Formula	Space group	System	Theory	Remark	Result	experiment
WC-type NbN	P6̄m2	P = 12 GPa	GGA-PBEsol	doubtful	bare in-plane plasma frequency ωp,ab 1.949 eV	NbN (Fm-3m): plasma energy 7.17 eV (film, 295 K, Drude-Lorentz fit to published optical spectra)
CoAgAl₂	P4/mmm	-	GGA-PBEsol	-	bare in-plane plasma frequency ωp,ab 5.719 eV; Drude plasma energy ħω_p along the c axis 6.198 eV; direction-averaged ρλ 12.02 10⁻¹⁶ Ω m²; ρλ perpendicular to the c-axis 12.30 10⁻¹⁶ Ω m²; ρλ along the c-axis 11.51 10⁻¹⁶ Ω m²; Poisson's ratio (Hill) 0.304	-
VSe	P6₃/mmc	-	GGA-PBE	not the ground state; doubtful	bare in-plane plasma frequency ωp,ab 2.114 eV; ρλ perpendicular to the c-axis 39.01 10⁻¹⁶ Ω m²	-